At the GGA-PBEsol level, the Co₂La₆N (010) surface (C2/m, no. 12) (d_slab = 3.8 Å) shows a workfunction of 2.36 eV.
At the GGA-PBEsol level, the Au₃V (110) surface (P4/nmm, no. 129) (d_slab = 8.8 Å) shows a mean nearest-neighbor separation of 2.660 Å, a separation of the film's two opposite outermost atomic planes of 6.665 Å and a shortest interatomic distance d_min of 2.387 Å.
At the vdW-DF-cx level, the Mg₄Sr (101) surface (I4/m, no. 87) (d_slab = 12.8 Å) shows an average DOS within approximately ±0.2 eV of the Fermi level of 0.572 states/eV per atom.
At the r2SCAN meta-GGA level, the Ta₂CN (112̄0) surface (P6̄m2, no. 187) (d_slab = 7.4 Å) shows a surface formation energy of 2.93 J m-2.
At the GGA-PBEsol level, the Al₄Co₃ (112̄0) surface (R3m, no. 160) (d_slab = 5.4 Å) shows a workfunction of 4.27 eV.
According to HSE06 hybrid DFT, Nb substituting for Zr (4-fold site) in Zr3Ge2 (P4/mbm) (1 in 18) has an energy of substitution of 0.35 eV.
At the r2SCAN meta-GGA level, Ti_Sc (next to 4 Ag and 6 Ga) in Ga₂AgSc₂ (C2/m, no. 12) (site fraction 1/12) shows a length of lattice vector a of 10.36 Å, a cell parameter along the b axis of 4.220 Å, a lattice parameter c of 9.686 Å, an average nearest-neighbor distance at the 10-coordinate dopant site of 2.938 Å and a volume change per atom of -1.180 %.
At the PBEsol+D3(BJ) level, N_S in famatinite Cu₃SbS₄ (I4̄2m, no. 121) (dopant: N, 6.25%) shows an average DOS within approximately ±0.4 eV of the Fermi level of 0.365 states/eV per atom.
According to PET-OMat-S (machine-learned potential), GaCu₂PdSc₄ (R3̄m, no. 166) has a lowest q = 0 optical phonon frequency ν_opt (minus sign if imaginary) of 62.69 1/cm.
At the HSE06 hybrid DFT level, Sn₂TiZrZn₂O₁₀ (Cm, no. 8) shows a computed VBM–CBM gap of 4.39 eV.
According to mBEEF, the (11-20) surface of InAlPSb (P3m1) (10.6 Å film) (remark: doubtful: it includes the strain energy of another functional's geometry) has a surface formation energy of 0.39 J m-2.
According to GGA-PBEsol, ordered ZnS₀.₂₅Se₀.₇₅ (P3m1, no. 156) has a computed largest energy gap near the Fermi level of 1.342 eV and a computed HOMO-LUMO gap of 1.342 eV.
According to r2SCAN meta-GGA, anti-CdCl2-type Y₂C has a volume per atom of 23.2 Å³/atom. Experiment gives it a volume of 22.71 Å³/atom (diffraction).
According to MACE-MPA-0 (machine-learned potential), Al₂Cu₄Zr₃ (C2/m, no. 12) has a B_0 of 105 GPa.
According to HSE06 hybrid DFT, In_Mg in ordered Mg₀.₂₅Zn₀.₇₅S (Pmm2, no. 25) (site fraction 1/4) has a computed largest energy gap near the Fermi level of 2.428 eV, a computed HOMO-LUMO gap of 0.274 eV, a net spin magnetic moment per cell of 1 μ_B and a maximum local spin moment of 0.297 μ_B. Experiment gives Mg0.25Zn0.75S (alloy, P63mc) a band gap of 3.95 eV (film, 300 K, optical transmission).
At the CAM-B3LYP level, Zr_Li (site 2 of 2) in hexagonal LiO (site fraction 1/16) shows a computed HOMO-LUMO gap of 4.770 eV, a net spin magnetic moment per cell of 3 μ_B and a maximum local spin moment of 0.439 μ_B.
At the PET-OMat-S (machine-learned potential) level, the alpha-IrV (100) surface (d_slab = 8.6 Å) shows a surface formation energy of 2.88 J m-2.
At the GGA-PBEsol level, the B₅PAs₂Sb₂ (010) surface (Imm2, no. 44) (d_slab = 6.9 Å) shows a workfunction of 4.83 eV.
At the HSE06 hybrid DFT level, SrCO₃ (Imm2, no. 44) shows a length of lattice vector a of 3.846 Å, a cell parameter along the b axis of 6.913 Å and a lattice parameter c of 5.200 Å.
According to HSE06+D3(BJ), Te substituting for Se (3-fold site) in Bi10Se3 (R-3m) (1 in 12) has an energy of substitution of 0.24 eV.
According to GGA-PBEsol, In₁₁Sr₃ (C2/m, no. 12) has a length of lattice vector a of 12.30 Å, a cell parameter along the b axis of 14.15 Å and a lattice parameter c of 4.820 Å.
According to SCAN, H_O (4-fold site) in M-NbYO₄ (site fraction 1/16) (remark: doubtful: it includes the strain energy of another functional's geometry) has an energy of substitution of 5.32 eV.
According to r2SCAN meta-GGA, Bi₂AuY (P4/nmm, no. 129) (remark: doubtful: it includes the strain energy of another functional's geometry) has a ΔE_f of -0.56 eV per atom.
According to GGA-PBEsol, Ga2SSeTe (Cm) (remark: without LO-TO splitting) has a highest optical phonon frequency at Γ of 319 1/cm.
According to r2SCAN+rVV10, Hg₅NaS₆ (P1, no. 1) (near pair) has a shortest Na···Na pair distance d_min of 3.676 Å.
At the GGA-PBEsol level, Sr₄Se₃ (C2/m, no. 12) shows an average DOS within approximately ±0.4 eV of the Fermi level of 0.293 states/eV per atom.
At the GGA-PBEsol level, CoNi2Cu5 (R3m) shows a lowest q = 0 optical phonon frequency ν_opt (minus sign if imaginary) of 49.55 1/cm.
At the optB88-vdW level, neutral V_Se (site 1 of 3) in PdPtTeSe₃ (Pc, no. 7) (supercell of 24 atoms) shows an average DOS within approximately ±0.4 eV of the Fermi level of 0.405 states/eV per atom.
At the rVV10 level, an ultrathin sheet of TaSe₂ (Cmce, no. 64) (1-layer) shows a workfunction of 5.50 eV. In the lab, TaSe2 (P63/mmc) shows a work function of 5.5 eV (film, 4 layers, in-situ ultraviolet photoemission).
According to N12, BiSn₃Cu₄ (Pmm2, no. 25) has an average DOS within approximately ±0.4 eV of the Fermi level of 0.358 states/eV per atom.
According to DFT-LDA, Ga₂Zn₇Sc₃ (C2/m, no. 12) has an average DOS within approximately ±0.4 eV of the Fermi level of 0.628 states/eV per atom.
According to HSE06 hybrid DFT, InZn₂Sb₂ (P3̄m1, no. 164) has an average DOS within approximately ±0.2 eV of the Fermi level of 0.296 states/eV per atom.